Simulation summary

[HSE06 hybrid DFT] In2Al5As4Bi3 (space group R3m), -0.8% uniaxial strain along [1-100]: calculated VBM–CBM gap = 0.00 eV
[DFT (PBEsol)] Zr2Ta2CN (space group P2/m): volumetric mass density = 10.75 g/cm³, average nearest-neighbor distance = 2.204 Å, a-axis lattice constant = 5.074 Å, unit-cell edge length b = 3.167 Å, cell length c = 5.481 Å, average Ta-site bond length (3 nearest neighbors) = 2.178 Å
[PET-OMat-S (machine-learned potential)] SrAg2SiTe4 (space group I222): heat of formation = -0.48 eV/atom
[DFT (PBEsol)] iron aluminum silicide (Fe5Al4Si) (space group P4/mmm), -1.5% biaxial strain in the (110) plane: ε⊥ (normal to the (110) plane) = 0.879 %
[mBEEF] Mg3ZrPd4 (space group P4/mmm): mean density of states in a window of roughly ±0.2 eV centred on EF = 0.452 states/eV per atom
[PET-OMat-S (machine-learned potential)] barium rhodium cobalt antimonide (BaRhCoSb2) (space group I-4m2): average volume per atom = 24.7 Å3/atom
[TM] tantalum niobium tungsten selenide (Ta2NbWSe6) (space group R3): mean density of states in a window of roughly ±0.2 eV centred on EF = 0.655 states/eV per atom
[DFT (PBEsol)] Y3PtZn2 intermetallic (space group P-3m1): ρ(300 K) = 46.3 μΩ·cm
[Stillinger-Weber (force field)] hexagonal CdTe, +3% biaxial strain in the (11-20) plane (remark: without LO-TO splitting): highest phonon wavenumber at q = 0 (without LO–TO splitting) = 164 cm⁻¹ [measured: unstrained CdTe (F-43m): highest zone-centre phonon 141 cm⁻¹ (Raman scattering)]
[DFT (PBEsol)] Ge3Si2C (space group I-4m2): average volume per atom = 17.9 Å3/atom
[DFT (PBEsol)] Ga6P2As3Sb (space group P-4m2), +3% biaxial strain in the (001) plane: elastic strain energy = 13.72 meV per atom, average in-plane normal stress (+ tensile, − compressive) = 3.113 GPa
[HSE06+BSE] francium barium fluoride (FrBaF3) (space group R3c): n(589 nm) with excitonic effects = 1.610
[r2SCAN meta-GGA] YTlGeCl6 (space group P312), on the lattice of YTlGeBr6: average nearest-neighbor distance = 2.773 Å, average Cl-site bond length (2 nearest neighbors) = 2.710 Å
[r2SCAN meta-GGA] FePtNi10 intermetallic (space group C2/m): average volume per atom = 11.1 Å3/atom
[r2SCAN meta-GGA] ZrGeO4 (space group Cmmm), +1.5% biaxial strain in the (001) plane (remark: without LO-TO splitting): highest phonon wavenumber at q = 0 (without LO–TO splitting) = 777 cm⁻¹ [measured: unstrained ZrGeO4 (I41/a): highest zone-centre phonon 802 cm⁻¹ (powder, Raman spectroscopy)]
[DFT (PBEsol)] AgAlO2 (space group P63/mmc), -1% biaxial strain in the (0001) plane: average volume per atom = 10.8 Å3/atom [measured: unstrained AgAlO2 (P63/mmc): volume 11.09 Å³/atom (diffraction)]
[DFT (PBEsol)] CoAl3 intermetallic (space group P4/mmm): direction-averaged ρλ = 9.520 10⁻¹⁶ Ω m², in-plane ρλ product = 9.795 10⁻¹⁶ Ω m², out-of-plane (c-axis) ρλ product = 9.015 10⁻¹⁶ Ω m², Poisson's ratio from the Hill-averaged bulk and shear moduli = 0.364
[LAK] α-PbO2-type GeO2 (space group Pbcn), +1.8% shear strain between [001] and [010]: elastic strain energy = 1.419 meV per atom, shear stress = 2.570 GPa
[HSE06 hybrid DFT] SiO2 (space group R32), at 20 GPa: relative volume variation = -25.15 %
[HSE06 hybrid DFT] HgSc2Se2Te2 (space group C2): lowest optical-branch frequency at the BZ center (negative for an imaginary mode) = 25.95 cm⁻¹
[PET-OMat-S (machine-learned potential)] Ni3Sn4 (space group C2/m), at 15 GPa: lowest optical-branch frequency at the BZ center (negative for an imaginary mode) = 105.7 cm⁻¹
[DFT (PBEsol)] strontium zirconium oxide (Sr6ZrO8) (space group Fm-3m), +1.5% uniaxial strain along [111]: elastic strain energy = 1.682 meV per atom, applied uniaxial stress (σ > 0 for tension) = 2.127 GPa
[DFT (PBEsol)] MoPtAl2 intermetallic (space group P4/mmm) (remark: doubtful: differences from other cells or methods may come from unequal k-meshes, smearings or other settings): C44 = 114.7 GPa
[DFT (PBEsol)] MgCd2PClI2 (space group Pm), on the lattice of MgCd2AsClI2: static k value = 8.5
[DFT (PBEsol)] titanium aluminum nitride (Ti2AlN) (space group R-3m): heat of formation = -1.23 eV/atom
[DFT (PBEsol)] Cd4S3Te (space group Cm), -1% uniaxial strain along [100]: average volume per atom = 26.8 Å3/atom
[HSE06 hybrid DFT] Sc3Zr intermetallic (space group Pm-3m): average volume per atom = 24.5 Å3/atom
[DFT (PBEsol)] Pd4Al3 intermetallic (space group Immm): average volume per atom = 14.4 Å3/atom
[HSE06 hybrid DFT] barium silver vanadium sulfide (BaAg2VS4) (space group I222): average volume per atom = 24.0 Å3/atom
[BEEF-vdW] strontium calcium sulfide (SrCa3S4) (space group P4/mmm), +1.5% uniaxial strain along [110]: lowest optical-branch frequency at the BZ center (negative for an imaginary mode) = 71.96 cm⁻¹
[TM] scandium lead tin oxide (Sc2PbSnO6) (space group R-3) (remark: doubtful: it includes the strain energy of another functional's geometry): heat of formation = -2.47 eV/atom
[DFT (PBEsol)] Sb2SO6 (space group C2/c), -1.5% biaxial strain in the (010) plane: average volume per atom = 13.2 Å3/atom